rVV10 gives orthorhombic ClIPb [Pnma] (remark: without LO-TO splitting) an ω$_{max}$(Γ) of 175 cm⁻¹.
r2SCAN+rVV10 gives tetragonal Ge$_2$MgO$_4$Sn [I4mm] a computed band gap of 1.7 eV.
r2SCAN meta-GGA predicts that BaSr3Mg2As4 [Cm] (+0.75% uniaxial strain along [001]) has a volume of 30 A^3/atom.
DFT (PBEsol) gives tetragonal Zr$_3$MoRh$_2$ intermetallic [P4/mmm] a volume of 17 A^3/atom.
r2SCAN meta-GGA predicts that ordered K₀.₅Rb₁.₅PtH₂ [P-4m2] has a volume of 26 A^3/atom.
SCAN+rVV10 predicts that LN-type O$_3$SnZn has a volume of 11 A^3/atom.
r2SCAN meta-GGA gives rhombohedral CdGeIn$_2$O$_6$ [R$\bar{3}$] a volume of 12 A^3/atom.
r2SCAN meta-GGA predicts that orthorhombic TiMoPtAl$_5$ intermetallic [Pmm2] has a near-Fermi-level density of states (DOS, window half-width ≈ 0.2 eV) of 0.524 states/eV per atom.
RS-DDH gives monoclinic KCuH$_2$ (potassium copper hydride) [C2/m] a computed band gap of 2.9 eV.
DFT (PBEsol) predicts that tetragonal RbNaLi$_2$S$_2$ (rubidium sodium lithium sulfide) [P4mm] has an E$_{form}$ of -1.2 eV atom⁻¹.
optPBE-vdW predicts that C15 Co$_2$La [Fd$\bar{3}$m] (remark: doubtful) has a volume of 16 A^3/atom.
r2SCAN+D3(BJ) predicts that orthorhombic Cd$_2$InKS$_2$Se$_2$ [Fmm2] has an ε$_∞$ (isotropic average) of 5.505 and a n$_∞$ (orientational average) of 2.346.
r2SCAN meta-GGA predicts that Sc3CuRh2Ga3 [P-62m] has a crystal density of 6.914 g/cm3, a mean nearest-neighbour distance of 2.635 Å, a unit cell dimension a of 7.227 Å, a c-axis length of 3.257 Å and a Cu-site bond length averaged over the 9 nearest neighbours of 2.646 Å.
PET-MAD-S 1.6 (machine-learned potential) gives thortveitite-type In$_2$O$_7$Si$_2$ (ε_[001] = +1%, uniaxial) a volume of 12 A^3/atom. Measurements on unstrained In2O7Si2 (C2/m) find a volume of 11.89 Å³/atom (300 K, diffraction).
DFT-LDA gives rhombohedral Au$_3$InSnBi intermetallic [R3] a near-Fermi-level density of states (DOS, window half-width ≈ 0.2 eV) of 0.414 states/eV per atom.
PET-MAD-S 1.6 (machine-learned potential) gives trigonal GePb$_2$Si$_9$ [P3m1] a Hill shear modulus of 37.39 GPa, a Young's modulus E in the Hill approximation of 95.00 GPa, an elastic modulus C$_{11}$ of 119.7 GPa, an elastic modulus C$_{12}$ of 42.95 GPa, an elastic modulus C$_{13}$ of 37.49 GPa and an elastic modulus C$_{33}$ of 147.4 GPa.